First-principles data

Cd2ZnTe3 in Imm2, (100) surface, 8.9 Å film
functional: PBE
ionization energy: 5.2 eV

Ga2Al3As5 in Imm2
functional: vdW-DF2
theoretical band gap: 0.4 eV

WMo3S7Te in P3m1, Sc_Mo defect (site 3 of 3), 1 in 9
functional: PBE+D3(BJ)
lattice constant a: 3.191 Å
lattice constant c: 24.77 Å
mean distance from the doped site to its 6 nearest neighbours: 2.666 Å
change in volume per atom: 0.736 %

B20 osmium monosilicide(001) surface, 4.7 Å film
functional: PBEsol
surface energy: 2.8 J/m²

β-trigermanium tetranitride(0001) surface in P63/m, 4.6 Å film
functional: PBEsol
surface energy: 2.2 J/m²

AlBN2(010) surface in Pmc21, 5.0 Å film
functional: PBEsol
mean distance to the nearest neighbour: 1.638 Å
distance between the film's outermost nuclei: 3.162 Å
shortest distance between two atoms: 1.565 Å

anatase-type zirconium(IV) oxide in I41/amd
functional: r²SCAN
bulk modulus: 186 GPa
measured: ZrO2 (P21/c): bulk modulus = 159 GPa (powder, 298 K, synchrotron X-ray diffraction under hydrostatic pressure)

NiSb3 in Im-3
functional: r²SCAN
density of states within about 0.4 eV of the Fermi level: 0.504 states/eV per atom

TiTa3Mo4 in Cmm2
functional: PBE
density of states within about 0.4 eV of the Fermi level: 0.874 states/eV per atom

BiSbSe2 in P3m1, neutral Se-on-Bi antisite (site 2 of 3), 36-atom cell, from the pure elements
functional: PBE+D3(BJ)
formation energy: 1.8 eV

CuAl2-type Zr2Ni(101) surface, 4.1 Å film
functional: PW91
remark: doubtful: it includes the strain energy of another functional's geometry
surface energy: 1.9 J/m²

Th3ScAs4 in Pm-3m
functional: SCAN
remark: doubtful
energy of mixing from ThAs and ScAs in the Fm-3m structure: 67.80 meV/atom

CaGa2P2 in P63/mmc, neutral Ca vacancy, 30-atom cell, from the pure elements
functional: LDA
remark: doubtful: it includes the strain energy of another functional's geometry
formation energy: 3.9 eV

wurtzite carborundum(10-10) surface, 10.7 Å film, hydrogen-capped
functional: WC
electron affinity: 2.3 eV

marcasite-type copper diselenide
functional: MACE-MPA-0 (machine-learned potential)
remark: doubtful: it relaxed to a cell whose proportions differ from the given one's by over 8%
formation energy: -0.1 eV per atom
measured: formation enthalpy = -43.1 kJ/mol (at 298 K, by calorimetry)

Al2NP in R-3m
functional: PBEsol
lattice constant a: 3.141 Å
lattice constant c: 16.59 Å
density: 3.477 g/cm³
mean distance to the nearest neighbour: 2.219 Å
shortest distance between two atoms: 2.150 Å

BiSc3SeTe5 in Cm, sheet, 1 layer
functional: PET-OMAD-S+D3(BJ) (machine-learned potential)
formation energy: -0.8 eV per atom

HfZrTiSe6 in P3m1, Nb_Zr defect, 1 in 4
functional: PBE+D3(BJ)
substitution energy: 1.6 eV

SnPbZrTiO6 in R3m
functional: PBEsol
formation energy: -2.5 eV per atom

orthorhombic cobalt monophosphide(100) surface, 10.0 Å film
functional: LDA
work function: 5.3 eV

In3GaN4 in P-43m
functional: PBE
density: 6.571 g/cm³
mean distance to the nearest neighbour: 2.066 Å
lattice constant a: 4.916 Å
mean distance from Ga to its 4 nearest neighbours: 2.001 Å
mean distance from In to its 4 nearest neighbours: 2.175 Å

TiS2 (titanium disulphide) in P-3m1
functional: PET-MAD-S 1.6 (machine-learned potential)
remark: doubtful: it includes the strain energy of another functional's geometry
formation energy: -1.5 eV per atom
measured: formation enthalpy = -400.8 kJ/mol (298.15 K)

InGaAl2N4 in P3m1
functional: PBEsol
lattice constant a: 3.223 Å
lattice constant c: 10.57 Å

HfTiO4 (hafnium titanate) in P21, neutral O_i defect, 24-atom cell, from the pure elements
functional: PBEsol
formation energy: 1.7 eV